{"formula": "InGaS3", "sg": "R-3", "xc": "DFT (PBEsol)", "calculated VBM–CBM gap [eV]": 0.2, "experiment": "InGaS3 (P61): band gap = 2.73 eV (imaging spectroscopic ellipsometry)"}
{"formula": "AlB2GaN4", "sg": "Cm, monoclinic", "case": "Cm ordering, 54% unlike pairs", "xc": "PW91", "atomic volume [Å^3/atom]": 9}
{"formula": "BaLaLi10", "sg": "Pmmm, orthorhombic", "case": "at the lattice parameters of BaLaAg10", "xc": "DFT (PBEsol)", "calculated VBM–CBM gap [eV]": 0.0}
{"formula": "AlLuP2", "sg": "P3m1, trigonal", "xc": "r2SCAN meta-GGA", "remark": "doubtful: it includes the strain energy of another functional's geometry", "formation enthalpy [eV/atom]": -0.9}
{"formula": "Al2KO6Ta", "sg": "P4mm, tetragonal", "xc": "RPBE", "formation enthalpy [eV/atom]": -2.2}
{"formula": "RuPt", "sg": "P-6m2", "case": "at 2 GPa", "xc": "DFT (PBEsol)", "DOS within ~0.2 eV of EF [states/eV per atom]": 1.342, "average Fermi velocity [10⁵ m/s]": 3.686}
{"formula": "Zn2SnSe2Te", "sg": "I4/mmm", "xc": "DFT-LDA", "calculated VBM–CBM gap [eV]": 0.0}
{"formula": "α′-Ag3In", "sg": "Pm-3m", "xc": "SevenNet-0 (machine-learned potential)", "lowest q = 0 optical phonon frequency ν_opt (minus sign if imaginary) [1/cm]": 73.04}